DFT results

CdCl2-type cobalt chloride, 2D sheet, 4 layers
functional: hybrid DFT (HSE06)
electron affinity: 4.07 eV

fluorite-type cobalt disilicide
functional: revPBE
mean density of states in a window of roughly ±0.4 eV centred on EF: 0.350 states/eV per atom

CoNi2Cu3 (Pmmm)
functional: DFT-PBEsol
remark: doubtful: it includes the strain energy of another functional's geometry
E_f: 0.05 eV/atom

zirconium monogermanide (Pnma)
functional: DFT (LDA)
remark: doubtful
mean density of states in a window of roughly ±0.2 eV centred on EF: 0.234 states/eV per atom

TiNbO4, (100)-oriented slab, about 10 Å thick ({110} on the underlying tetragonal axes), with S for the outermost O
functional: DFT-PBEsol
mean density of states in a window of roughly ±0.2 eV centred on EF: 0.520 states/eV per atom
spin polarization near EF: 18.38 %
largest atomic spin magnetic moment: 0.529 μB

CaGaGeH (P3m1)
functional: DFT (r2SCAN)
volume: 17.5 Å3/atom
expt.: volume = 17.90 Å³/atom (diffraction)

zinc-blende GaP (F-43m)
functional: PET-OMat-S+D3(BJ) (machine-learned potential)
E_f: -0.40 eV/atom
expt.: formation enthalpy = -24.4 kcal/mol (sphalerite, 298 K, dissociation pressure)

indium(III) telluride (R-3m)
functional: PBE+D3(BJ)
cell parameter a: 4.271 Å
unit-cell parameter c: 28.19 Å
expt.: a = 4.27, c = 29.65 Å (tetradymite type, high-pressure phase)

Fe3NiP2 (Pmn21)
functional: WC
remark: doubtful: it includes the strain energy of another functional's geometry
E_f: -0.56 eV/atom

1T-PtSe2 (P-3m1), neutral Pt interstitial, under -1.5% of biaxial strain in the (0001) plane, 27-atom cell
functional: GFN1-xTB (tight binding)
mean density of states in a window of roughly ±0.4 eV centred on EF: 0.441 states/eV per atom

LuIn3 (Pm-3m)
functional: DFT-PBEsol
volume: 22.9 Å3/atom
expt.: volume = 23.59 Å³/atom (diffraction)

magnesium hafnate (R3c), neutral point defect V(Hf), 40-atom cell, from the pure elements
functional: DFT-PBEsol
formation energy E_f: 17.05 eV

Al2AsPO8 (P222), neutral O interstitial, 24-atom cell, from the pure elements
functional: revPBE+D3(BJ)
remark: doubtful: it includes the strain energy of another functional's geometry
formation energy E_f: 1.11 eV

Si5C (C2/m), neutral point defect V(Si) (site 4 of 5), 24-atom cell, C-rich
functional: RPBE
formation energy E_f: 2.38 eV

Hf2InN3 (Immm)
functional: DFT-PBEsol
E_f: -1.08 eV/atom

alpha-quartz silica
functional: HSE06@PBE
computed bandgap: 7.67 eV
expt.: band gap = 9.0 eV (quartz, approximate)

Mg5ZnO6 (C2/m)
functional: DFT (r2SCAN)
cell parameter a: 15.46 Å
b lattice parameter: 2.977 Å
unit-cell parameter c: 5.154 Å
interaxial angle β in the conventional cell: 109.5 °

silver, (1 1 1) surface, 7.2 Å film
functional: SCAN
WF: 4.52 eV
expt.: work function = 4.72 eV (fcc, (111) face, photoelectric measurement)

Sb4S3Se3 (Pm), neutral point defect V(S) (site 2 of 6), 40-atom cell, from the pure elements
functional: rev-vdW-DF2
formation energy E_f: 1.77 eV

Cr2Al, (110)-oriented slab, about 8 Å thick, with Tl for the outermost Al
functional: DFT-PBEsol
computed bandgap: 0.00 eV

Zr2Si3Ge (Pm)
functional: DFT-PBEsol
volume: 16.7 Å3/atom

AlGaN2 (P-4m2), neutral point defect V(Ga), 32-atom cell, from the pure elements
functional: DFT-PBEsol
remark: doubtful: the cell, or its vacuum, may be too small for this result
formation energy E_f: 6.81 eV

AuSbTe2 (R3m), (11-20) surface, 8.3 Å film
functional: DFT-PBE
mean density of states in a window of roughly ±0.2 eV centred on EF: 0.570 states/eV per atom

In2PAs (R3m), (11-20) surface, 6.4 Å film
functional: hybrid DFT (HSE06)
computed direct gap Eg,dir: 1.498 eV